{"compound": "ordered Cd0.25Zn0.75Se", "space_group": "P-43m, cubic", "method": "QSGW with the vertex", "band gap by QSGW with the vertex [eV]": 2.67, "least direct gap by QSGW with the vertex [eV]": 2.67, "expt.": "Cd0.25Zn0.75Se (alloy, F-43m): band gap 2.46 eV (film, 15 K, photoluminescence)"}
{"compound": "Ba4MgSi2N6", "space_group": "Fddd", "method": "QSGW with the vertex", "band gap by QSGW with the vertex [eV]": 3.50, "least direct gap by QSGW with the vertex [eV]": 3.66}